Q: What does MN15 give for tetragonal ZrOS?
A: The calculated energy band gap is 3.30 eV.

Task: estimate the DFT-PBEsol result for Y2S2Se (Immm, no. 71) (fixed Sc2S2Se cell).
Answer: calculated energy band gap 0.79 eV

Task: estimate the DFT-HSE06 result for manganese titanium fluoride (MnTiF6) (R-3, no. 148).
Answer: calculated energy band gap 3.99 eV

Task: estimate the PBEsol+DMFT result for silver cobalt palladium arsenide (AgCoPd2As2) (P-4m2, no. 115) (fixed RhCoPd2As2 cell).
Answer: calculated energy band gap 0.00 eV

Task: estimate the M06-SX result for lanthanum platinum iodide (LaPtI) (P-3m1, no. 164) ((0001)-plane biaxial strain: +1.5%).
Answer: calculated energy band gap 1.30 eV

Q: What does DFT-HSE06 give for SbSO3F (P21/m)?
A: The calculated energy band gap is 4.97 eV.

Q: What does M08-SO give for Bi2S2Se (R3m)?
A: The calculated energy band gap is 2.83 eV.

Task: estimate the DFT-HSE06 result for LiCa2AgI6 (R3).
Answer: calculated energy band gap 4.21 eV

Task: estimate the DFT-HSE06 result for SiC (I2_12_12_1, no. 24) ((001)-plane biaxial strain: -0.5%).
Answer: calculated energy band gap 0.17 eV
Experimentally, unstrained SiC (4H, P63mc) has a band gap of 3.23 eV (300 K).

Q: What does HSE12s give for Mg4GeSe3S2 (Cm, no. 8)?
A: The calculated energy band gap is 1.50 eV.

Q: What does DFT-PBEsol give for gallium scandium nitride (GaSc4N5) (Imm2, no. 44)?
A: The calculated energy band gap is 2.43 eV.

Task: estimate the DSH result for magnesium sulfide (MgS) (P4_2/mnm, no. 136) ((110)-plane biaxial strain: +2%).
Answer: calculated energy band gap 5.27 eV

Q: What does DFT-HSE06 give for vanadium indium nitride (V2InN) (P6_3/mmc, no. 194)?
A: The calculated energy band gap is 0.00 eV.

Task: estimate the AM05 result for scheelite-type YVO4 ((100)-plane biaxial strain: -1%).
Answer: calculated energy band gap 2.78 eV
Experimentally, unstrained YVO4 (I41/amd) has an optical gap of 4.0 eV (approximate absorption edge).

Q: What does SOGGA give for cadmium zinc telluride (Cd2Zn3Te5) (I-4m2, no. 119)?
A: The calculated energy band gap is 0.97 eV.
As measured, Cd0.4Zn0.6Te (alloy, zinc blende, F-43m) has an optical gap of 1.7 eV (film, direct; thermally evaporated, annealed at 400 C in Ar, UV-VIS-NIR spectroscopy).

Task: estimate the DFT-HSE06 result for gallium aluminum nitride (GaAlN2) (R-3m, no. 166).
Answer: calculated energy band gap 3.80 eV

Task: estimate the HSEsol result for Mg5ZnS2Te4 (P3m1, no. 156) ((0001)-plane biaxial strain: +2.4%).
Answer: calculated energy band gap 2.53 eV

Q: What does DFT-HSE06 give for intermetallic Nb4PdAg (Cmmm, no. 65) (fixed Zr4PdAg cell)?
A: The calculated energy band gap is 0.00 eV.

Q: What does r²SCAN+D3(BJ)-ATM give for Rb2TlInO4 (P2/m)?
A: The calculated energy band gap is 1.71 eV.

Task: estimate the DFT-HSE06 result for intermetallic NiAl4Sn (P4/mmm, no. 123).
Answer: calculated energy band gap 0.00 eV

Task: estimate the DFT-HSE06 result for Cs2TeI6 (Fm-3m).
Answer: calculated energy band gap 2.06 eV
When it is measured, the optical gap is 1.59 eV (UV-vis reflectance).

Q: What does DFT-HSE06 give for In5N3Sb2 (R-3m, no. 166) (fixed In5N3As2 cell)?
A: The calculated energy band gap is 0.00 eV.

Q: What does DFT-r2SCAN give for intermetallic Ca6PtAg (Amm2, no. 38) (uniaxial [010] strain of +0.75%)?
A: The calculated energy band gap is 0.00 eV.

Q: What does DD-RSH-CAM give for zinc-blende AlAs (F-43m, no. 216) ((001)-plane biaxial strain: -0.75%)?
A: The calculated energy band gap is 2.09 eV.
As measured, unstrained AlAs (zincblende, F-43m) has a band gap of 2.15 eV (300 K, indirect, excitonic gap, photoluminescence).